Task: estimate the PET-OMat-S (machine-learned potential) result for PtSi [P2<sub>1</sub>3, no. 198].
Answer: volume 15.4 Å³ per atom
In experiments on PtSi (Pnma), the volume is 14.95 Å³/atom (diffraction).

Q: What does PET-OMAD-S (machine-learned potential) give for SnGe [I-4m2] (+1.2% uniaxial strain along [110])?
A: The volume is 22.6 Å³ per atom.

Task: estimate the DFT (LDA) result for La<sub>2</sub>TiBiO<sub>6</sub> [P4/mmm, no. 123].
Answer: volume 14.2 Å³ per atom

Task: estimate the DFT-PBEsol result for pyrolusite (MnO<sub>2</sub>) (+1% [001] uniaxial strain).
Answer: volume 9.1 Å³ per atom
Measurements on unstrained MnO2 (P42/mnm) find a volume of 9.24 Å³/atom (diffraction).

Q: What does PBE+D3(BJ) give for PNbC<sub>2</sub> [P6<sub>3</sub>mc, no. 186] (at 1 gigapascals)?
A: The volume is 11.4 Å³ per atom.

Task: estimate the r2SCAN+rVV10 result for 1T-PtSe2 [P-3m1] (remark: doubtful: it relaxed to a cell whose proportions differ from the given one's by over 8%).
Answer: volume 21.2 Å³ per atom
Experimentally, it has a volume of 20.18 Å³/atom (diffraction).

Q: What does SCAN give for TiSi [Cmmm]?
A: The volume is 14.6 Å³ per atom.

Task: estimate the DFT-PBE result for Cs<sub>3</sub>FeF<sub>6</sub> [Fm-3m, no. 225].
Answer: volume 22.3 Å³ per atom

Q: What does revPBE give for Ta<sub>2</sub>O<sub>5</sub> [Cmmm, no. 65] (under biaxial strain of +1.5% in the (001) plane)?
A: The volume is 14.7 Å³ per atom.
In experiments on unstrained Ta2O5 (Pmmm), the volume is 12.73 Å³/atom (diffraction).

Q: What does PBE+rVV10L give for hexagonal-diamond Ge (under biaxial strain of -1% in the (0001) plane)?
A: The volume is 23.5 Å³ per atom.
Measurements on unstrained Ge (Fd-3m) find a volume of 22.63 Å³/atom (diffraction).

Task: estimate the DFT (LDA) result for SnC [Fm-3m].
Answer: volume 13.0 Å³ per atom

Task: estimate the PBE+D3(BJ) result for Al<sub>2</sub>SeS [P-6m2, no. 187].
Answer: volume 22.9 Å³ per atom

Task: estimate the DFT-PBEsol result for α-quartz SiO2 [P3221] (+2.4% biaxial strain in the (0001) plane).
Answer: volume 13.5 Å³ per atom
As measured, unstrained SiO2 (P3221) has a volume of 13.03 Å³/atom (diffraction).

Q: What does MACE-MPA-0+D3(BJ) (machine-learned potential) give for MoWS<sub>2</sub>Te<sub>2</sub> [P-6m2, no. 187] (under biaxial strain of -1.5% in the (0001) plane)?
A: The volume is 20.3 Å³ per atom.

Q: What does DFT-PBE give for Dy<sub>3</sub>Fe<sub>6</sub>Si<sub>2</sub> [Im-3m, no. 229]?
A: The volume is 15.5 Å³ per atom.

Q: What does DFT (r2SCAN) give for Sn2Si4C3Ge3 [Cm] (+1.2% biaxial strain in the (010) plane)?
A: The volume is 17.4 Å³ per atom.